Computed values

DFT-PBE run on GeSc₂Te₄, sheet finished: calculated E_gap = 0.76 eV
PW91 run on Li4H3O3I (space group P21/m) (remark: doubtful) finished: reciprocal of the direction-averaged inverse hole effective mass = 1.971 mₑ
MACE-MPA-0 (machine-learned potential) run on ZnS (space group P3m1), -1.2% biaxial strain in the (0001) plane finished: strain energy per atom = 2.776 meV atom⁻¹, avg. in-plane stress (+ = tension) = -1.866 GPa
DFT-PBE run on Mo₂Ru₃ (space group P3̄m1), at 10 GPa finished: DOS within ~0.2 eV of E_F = 0.955 states/eV per atom
DFT-PBEsol run on Sn3Si7 (space group R3m), +1.5% biaxial strain in the (0001) plane, other dimensions held finished: mean nearest-neighbour distance = 2.475 Å, shortest Sn–X distance (X in the first shell) = 2.564 Å, maximum first-shell Sn–neighbour separation r_max = 2.614 Å
SCAN run on face-centered cubic Ti finished: DOS within ~0.2 eV of E_F = 1.584 states/eV per atom, Fermi velocity averaged over the Fermi surface = 3.506 10⁵ m/s, Hill-averaged shear modulus G_H = 42.54 GPa, isotropic Young's modulus in the Voigt–Reuss–Hill (VRH) scheme = 114.6 GPa, elastic stiffness constant C11 = 150.9 GPa, elastic stiffness constant C12 = 111.8 GPa [experiment: Ti (P63/mmc): shear modulus = 44.8 GPa (polycrystal, 298 K); Ti (α, P63/mmc): Young's modulus = 105 GPa (commercially pure)]
PET-MAD-S 1.6 (machine-learned potential) run on B3 ZrC finished: bulk modulus = 152 GPa [experiment: ZrC (rock salt, Fm-3m): bulk modulus = 223 GPa (single crystal, from measured single-crystal elastic constants)]
PET-OMAD-S+D3(BJ) (machine-learned potential) run on As₄Se₄BrClI₂, sheet, +1.5% uniaxial strain along a shortest lattice vector finished: strain energy per atom = 1.004 meV atom⁻¹, uniaxial stress (tension positive) = 0.718 N/m
GFN1-xTB (tight binding) run on In₂Ga₃AlN₆ (space group Pm), -0.75% biaxial strain in the (001) plane finished: atomic volume = 14.1 A^3/atom
PET-OMAD-S (machine-learned potential) run on beta-WSi₂ finished: atomic volume = 13.3 A^3/atom [experiment: WSi2 (I4/mmm): volume = 13.48 Å³/atom (diffraction)]
PW91 run on LiBS2 (space group R3m), at 4 GPa finished: calculated E_gap = 0.92 eV
DFT-PBE run on HfZrW₂P₄ (space group Pmm2), -1.5% biaxial strain in the (010) plane finished: strain energy per atom = 7.101 meV atom⁻¹, avg. in-plane stress (+ = tension) = -4.692 GPa